DFT results

Compound & Space group & System & lab value & Method & Remark & Result \\
\hline
monoclinic Au$_3$CuSn$_4$ & C2/m & (100) surface plane, film 5.5 angstroms in thickness & - & MACE-MPA-0 (machine-learned potential) & - & surface energy 0.69 J/m² \\
RuNiGe4 & R-3m & neutral Ru vacancy, 24-atom cell & - & r2SCAN & - & density of states within about 0.4 eV of the Fermi level 0.431 states/eV per atom \\
rhombohedral WTi$_3$C$_4$ & R$\bar{3}$m & (11$\bar{2}$0) surface plane, film 6.1 angstroms in thickness & - & PBE & - & work function 3.87 eV \\
trigonal AlB$_5$N$_6$ & P31m & V$_{\mathrm{B}}^{0}$ (site 2 of 2), 36 atoms per supercell & - & PBE+D3(BJ) & - & net spin moment of the cell 3 μB; largest spin moment on one atom 0.464 μB \\
cubic TiSiO$_4$ & F$\bar{4}$3m & - & - & PBE & - & lattice constant a 7.951 Å \\
hexagonal ordered Ba$_{0.5}$Sr$_{0.5}$Au$_5$ & P6/mmm & - & - & PBEsol & - & density of states within about 0.4 eV of the Fermi level 0.371 states/eV per atom \\
rhombohedral MgCdZn$_3$S$_5$ & R3m & - & - & PET-OMat-S (machine-learned potential) & - & shear modulus (Hill average) 25.66 GPa; Young's modulus (Hill average) 67.51 GPa; elastic constant C11 95.57 GPa; elastic constant C12 45.32 GPa; elastic constant C13 38.18 GPa; elastic constant C33 115.0 GPa \\
tetragonal Ti$_2$CO$_2$ & I$\bar{4}$m2 & - & - & HSE06 & - & calculated band gap 1.86 eV \\
chalcopyrite MgSiN$_2$ & - & Si$_{\mathrm{N}}^{0}$, 32 atoms per supercell & undoped MgSiN2 (wurtzite-type superstructure, orthorhombic, Pna21): band gap 5.6 eV (powder, X-ray absorption and emission spectroscopy) & PBE0 & doubtful & calculated widest gap near the Fermi level 1.570 eV \\
CsKCl2 & Cmcm & - & - & r2SCAN & doubtful & hole mass (harmonic mean over directions) 2.639 m_e \\
monoclinic Na$_3$HF$_2$ & C2/m & (100) surface plane, film 10.0 angstroms in thickness & - & PET-OMat-S (machine-learned potential) & - & surface energy 0.54 J/m² \\
triclinic HfNbTi$_2$O$_8$ & P1 & Nb$_{\mathrm{Ti}}^{0}$ (site 1 of 2), 36 atoms per supercell & - & PBEsol & doubtful & density of states within about 0.4 eV of the Fermi level 0.235 states/eV per atom \\
orthorhombic NbCrP & Pnma & - & - & PBE & doubtful: the cell's symmetry or starting geometry may have kept it from a lower structure & density of states within about 0.4 eV of the Fermi level 0.786 states/eV per atom; spin polarisation near the Fermi level 17.83 %; largest spin moment on one atom 1.238 μB \\
Mg14HfSn & Amm2 & neutral O interstitial, 32-atom cell & - & PBE & - & density of states within about 0.4 eV of the Fermi level 0.459 states/eV per atom \\
3R-NbS$_2$ & - & nanosheet, layer count 3 & - & PBE+D3(BJ) & - & cleavage energy 0.58 J/m² \\
Ti3Se4 & P63/m & - & - & PBE & - & formation energy -1.22 eV per atom \\